Computed values

formula	symmetry	case	method	remark	result	experiment
WMo2Ru3	P-6m2	-	r2SCAN meta-GGA	-	calculated band gap 0.00 eV	-
In3SnBi	P2_1/m	-	MACE-MPA-0 (machine-learned potential)	doubtful: it relaxed to a cell whose proportions differ from the given one's by over 8%	lowest ω_opt(Γ) (< 0 if imaginary) 18.53 cm⁻¹	-
Ca3Cu3Ga6Sn2Si	C2	-	HSE06 hybrid DFT	-	density of states N(E) averaged over approximately EF ± 0.4 eV 0.191 states/eV per atom	-
MoAl	Pmma	-	r2SCAN+SOC	-	average volume per atom 15.2 Å3/atom	-
α′-Ag3In	Pm-3m	+3.6% uniaxial strain along [111]	DFT (PBEsol)	-	density of states N(E) averaged over approximately EF ± 0.2 eV 0.294 states/eV per atom; mean Fermi speed 12.29 10⁵ m/s; total energy per atom referenced to zero strain 8.539 meV per atom; uniaxial stress (+ tensile, − compressive) 3.841 GPa	-
TiW2S8	P-3m1	-	rev-vdW-DF2	-	enthalpy of formation -0.51 eV per atom	-
Ba2UCu2S5	C2/m	-	DFT (PBEsol)	-	enthalpy of formation -1.44 eV per atom	-
SnGeSe4	-	2D sheet	r2SCAN meta-GGA	-	ionization potential (IP) 6.11 eV	-
RuRhNiAg	Cmm2	-	HSE06 hybrid DFT	-	calculated band gap 0.00 eV	-
NiAs-type barium monoxide	-	cell parameters taken from RaO	r2SCAN meta-GGA	-	average distance from each atom to its closest neighbor 2.834 angstrom; ⟨d⟩ from the Ba site to its 6 NNs 2.834 angstrom	-
ZrRh6Al	P4/mmm	(001)-plane biaxial strain: +2%	r2SCAN meta-GGA	-	lattice parameter a 5.599 angstrom; unit-cell parameter c 3.759 angstrom; density 10.37 g cm⁻³; average distance from each atom to its closest neighbor 2.699 angstrom; smallest first-neighbour distance of rhodium 2.668 angstrom; distance from rhodium to the furthest atom in its first coordination sphere 2.921 angstrom	-
CrGaB2O6	R-3	magnetic ordering: UUD	DFT (PBEsol)	-	magnetization M 0.10 μ_B/atom	-
wurtzite zinc telluride	P6_3mc	-	PET-MAD-S 1.6 (machine-learned potential)	-	relative total energy (P63/mmc phase taken as zero) -224.0 meV per atom	-
Pb2Sn2STe3	Pmmm	-	DFT (PBEsol)	-	average volume per atom 30.4 Å3/atom	-
Ir4Ni5	I4/mmm	-	PET-OMat-S (machine-learned potential)	without LO-TO splitting	ω_max(Γ) 256 cm⁻¹	-
beta-CuCNS	R3m	+0.8% axial strain in the [11-20] direction	DSH	-	calculated direct gap Eg,dir 4.823 eV	CuCNS (rhombohedral beta-CuCNS, R3m): smallest direct gap = 3.84 eV (film, UV-vis absorption)